DFT results

Crystal	Symmetry	System	Theory	Remark	Result	lab value
SiGe5N8	Pm	+1.6% biaxial strain in the (001) plane, other dimensions held	RPBE	-	electron effective mass m* 0.29 m₀	-
monoclinic ordered Zr0.5Hf0.5O2	P2_1	-	PBEsol	doubtful	mh* (harmonic average over directions) 2.654 m₀	-
tetragonal NdMn2Si2	I4/mmm	-	PBEsol	-	N(E) within ~0.2 eV of EF 1.547 states/eV per atom; spin polarization near EF 57.16 %; maximum site-projected spin moment 2.855 μ_B	ordered moment = 2.83 μB (for Nd, 1.6 K, neutron diffraction)
tetragonal BiCo6InN2	P4/mmm	-	RPBE	-	N(E) within ~0.2 eV of EF 0.718 states/eV per atom; spin polarization near EF -60.81 %; maximum site-projected spin moment 1.035 μ_B	-
trigonal ordered In0.5Ga0.5P	P3m1	(0001) in-plane biaxial strain of -0.8%	GW (G0W0@PBE)	-	calculated smallest direct gap 1.352 eV	unstrained In0.5Ga0.5P (alloy, F-43m): band gap = 1.9 eV (298 K, direct, random alloy (disordered Ga/In))
monoclinic Pd2IrPtGe4	Pm	-	SCAN	-	cell volume per atom 16 Å³/atom	-
tetragonal Ti2Ru4AgAl3	P4mm	-	PET-OMat-S (machine-learned potential)	-	G_VRH 72.07 GPa; Young's modulus (Voigt–Reuss–Hill average) 187.4 GPa; C11 291.9 GPa; C12 102.9 GPa; C13 125.5 GPa; C33 164.0 GPa	-
orthorhombic ordered Hf1.5Zr0.5N	Amm2	-	PBE	-	ΔHf -1.3 eV/atom	-
rhombohedral PbZnTe2	R-3m	-	PBEsol	-	calculated density 7.931 g/cm^3; mean nearest-neighbour distance 2.952 Å; a-axis lattice constant 4.237 Å; lattice constant c 21.33 Å; ⟨dNN⟩ (Te site, 3-fold coordination) 2.872 Å	-
CsCl-type NaBr	-	-	PBEsol	without LO-TO splitting	highest optical phonon frequency at Γ 78 cm-1	NaBr (Fm-3m): highest zone-centre phonon = 135 cm⁻¹ (film, far-infrared transmission)
hexagonal TaCrN2	P-6	-	PBE	-	ΔHf -0.6 eV/atom	-
FeCo3S8	R-3	-	PBE	-	calculated energy band gap 0.0 eV	-